Simulation summary

Task: estimate the PBE result for ZrGeSi₄N₈ (space group R3m, rhombohedral) (-1% biaxial strain in the (11-20) plane).
Answer: volume per atom 10 A^3/atom

Task: estimate the PBEsol result for Sn₂ZnNi (space group P-3m1, trigonal).
Answer: electronic density of states at the Fermi level N(EF) 0.384 states/eV per atom, ⟨vF⟩ 8.957 10⁵ m/s, G_VRH 39.91 GPa, Young's modulus (Voigt–Reuss–Hill average) 103.9 GPa, elastic stiffness coefficient c11 137.6 GPa and elastic stiffness coefficient c12 71.31 GPa

Task: estimate the GW (G₀W₀@PBE) result for tetragonal PbTiO3 (space group P4mm).
Answer: calculated direct band gap 3.834 eV

Q: What does r²SCAN give for NbSi₂C₃ (space group P3m1, trigonal) (-3.6% biaxial strain in the (11-20) plane)?
A: The mean density of states in a window of roughly ±0.4 eV centred on EF is 0.255 states/eV per atom, the strain energy Es is 44.57 meV atom⁻¹ and the half-trace of the in-plane stress tensor (compression negative) is -17.16 GPa.

Q: What does PBEsol give for AlGaPSb (space group R3m, rhombohedral)?
A: The enthalpy of formation is -0.2 eV per atom.

Task: estimate the LDA result for wurtzite CdTe.
Answer: volume per atom 33 A^3/atom
In experiments on CdTe (F-43m), the volume is 34.01 Å³/atom (diffraction).

Q: What does mBJ give for PbZn₂O₄ (space group Fd-3m, cubic)?
A: The mh* (harmonic average over directions) is 2.236 m_e.

Task: estimate the LDA result for FeCu₆GeS₈ (space group F-43m, cubic) (at 20 GPa).
Answer: mean density of states in a window of roughly ±0.4 eV centred on EF 0.494 states/eV per atom

Task: estimate the r²SCAN result for SnZr₂SiO₈ (space group Pmmm, orthorhombic).
Answer: average electron effective mass 0.56 m_e

Task: estimate the r²SCAN+rVV10 result for Ga2AlN2Sb (space group P3m1).
Answer: lattice parameter a 3.126 angstrom, c 11.46 angstrom, ρ_calc 5.412 g cm⁻³ and mean distance to the closest neighbouring atom 2.065 angstrom

Task: estimate the r²SCAN result for NiCoGeSi (space group P2₁/m, monoclinic) (remark: doubtful: it includes the strain energy of another functional's geometry).
Answer: enthalpy of formation -0.3 eV per atom

Q: What does PBEsol give for GaAlAsSb (space group I212121)?
A: The speed of sound (longitudinal, polycrystalline) is 4.758 km/s, the transverse sound velocity vt of the polycrystalline aggregate is 2.707 km/s and the Debye temperature (elastic) is 303.5 K.

Q: What does PBE give for Si₂GeSn (space group R3m, rhombohedral) (+1% uniaxial strain along [0001], other dimensions held)?
A: The mean density of states in a window of roughly ±0.2 eV centred on EF is 0.066 states/eV per atom.

Task: estimate the MACE-MPA-0 (machine-learned potential) result for Hf2TiCN2 (space group I4mm).
Answer: elastic stiffness coefficient c44 161.6 GPa, Poisson's ratio νH in the Hill approximation 0.241, speed of sound (longitudinal, polycrystalline) 6.871 km/s, transverse sound velocity vt of the polycrystalline aggregate 4.014 km/s and Debye temperature (elastic) 591.2 K

Q: What does LDA+U give for LiCrO2 (space group C2/m)?
A: The maximum local spin moment is 2.659 Bohr magnetons.
As measured, LiCrO2 (R-3m) has an ordered moment of 2.68 μB (for Cr, give or take 0.13).

Task: estimate the PBE result for GaAlSc₃N₅ (space group Imm2, orthorhombic) (+1.5% biaxial strain in the (010) plane).
Answer: lattice parameter a 3.137 angstrom, unit-cell edge length b 4.410 angstrom, c 15.57 angstrom, ρ_calc 4.649 g cm⁻³, mean distance to the closest neighbouring atom 2.162 angstrom and minimum first-shell distance around Ga 2.127 angstrom

Q: What does LDA give for SnSi₂CGe₂ (space group Imm2, orthorhombic) (+1% biaxial strain in the (001) plane) (remark: doubtful: the k-mesh, or the interpolation on it, may be too coarse)?
A: The mean density of states in a window of roughly ±0.2 eV centred on EF is 0.223 states/eV per atom.

Task: estimate the Stillinger-Weber (force field) result for HgS (space group P63mc).
Answer: volume per atom 25 A^3/atom
When HgS (F-43m) is measured, the volume is 25.05 Å³/atom (diffraction).

Q: What does PBE+D3 give for Zn₅S₄Se (space group R3m, rhombohedral)?
A: The mh* (harmonic average over directions) is 0.423 m_e.

Task: estimate the PBEsol result for ZrTi2MoN4 (space group R3m) (+2.4% biaxial strain in the (10-10) plane).
Answer: strain perpendicular to the (10-10) plane -2.105 %

Task: estimate the HSE03 result for PbZrSr₂O₆ (space group P4mm, tetragonal).
Answer: calculated energy band gap 1.6 eV

Task: estimate the PBE result for CoMnLa (space group Imma, orthorhombic) (+3% biaxial strain in the (001) plane).
Answer: maximum first-shell bond length around lanthanum 3.398 angstrom and strain perpendicular to the (001) plane -3.353 %

Q: What does WC give for CuPdCo (space group P-3m1, trigonal) (-1.5% biaxial strain in the (0001) plane)?
A: The calculated energy band gap is 0.0 eV.

Task: estimate the revTPSS result for AlGaInAs₃ (space group Pmn2₁, orthorhombic) (remark: doubtful: it includes the strain energy of another functional's geometry).
Answer: ΔE relative to the Cm configuration 7.304 meV atom⁻¹